Experiment gives Sr2Ge (Pnma) a volume of 33.67 Å³/atom (diffraction). According to r2SCAN, Sr<sub>2</sub>Ge (distrontium germanide) (#225) has an average volume per atom of 37.2 Å^3/atom.